Cd3Se2Te (space group No. 186) / r2SCAN / volume per atom 31 Å³ per atom
GaSn (space group No. 44), +2% (001) biaxial strain / PBE / lattice constant a 5.587 Å / cell length b 17.01 Å / length of lattice vector c 3.076 Å / volumetric mass density 6.421 g/cm3 / nearest-neighbor distance averaged over all atoms 2.877 Å / shortest Ga–X distance (X in the first shell) 2.784 Å
AgCuSn8 (space group No. 21) / PET-MAD-S 1.6 (machine-learned potential) / bulk modulus B 52 GPa
ordered Cd0.5Zn0.5S (space group No. 156) / PBE / energy per atom referenced to the R3m structure 1.31 meV/atom
zinc-blende AlAs (space group F-43m), -3% biaxial strain in the (001) plane, other dimensions held / PBE (remark: without LO-TO splitting) / maximum zone-center phonon frequency (no LO-TO splitting) 374 cm^-1 [experiment: unstrained AlAs (zinc blende, F-43m): highest zone-centre phonon = 363 cm⁻¹ (Raman)]
CoPd (space group No. 156), +2% (11-20) biaxial strain / PBE / out-of-plane strain ε⊥ for the (11-20) orientation -1.535 %
Hf3V2Se8Te2 (space group No. 156), [1-100] axis strained uniaxially by +0.75% / PBE+D3(BJ) / DOS within ~0.4 eV of EF 0.482 states/eV per atom / degree of spin polarisation around EF 55.83 % / maximum local spin moment 1.345 Bohr magnetons / strain energy per atom 0.323 meV/atom / uniaxial tensile stress (negative in compression) 0.618 GPa
rhombohedral indium oxide / PBE / energy per atom referenced to the Ia-3 structure 29.71 meV/atom
LiCo2O3 (space group C2/c) / MACE-MPA-0 (machine-learned potential) / frequency of the lowest Γ-point optical mode (negative values denote imaginary frequencies) 83.43 cm^-1
PtAg (space group No. 221) / PBEsol / mean magnitude of the group velocity on the Fermi surface 3.610 10⁵ m/s / energy per atom referenced to the P63/mmc structure 227.2 meV/atom
Sn2W2MoS10, sheet / optB88-vdW / DOS within ~0.2 eV of EF 0.238 states/eV per atom
NiCu3 (space group No. 221) / PBEsol / calculated bandgap energy 0.0 eV [experiment: Cu0.75Ni0.25 (alloy, Fm-3m): band gap = 0 eV (metallic, no gap)]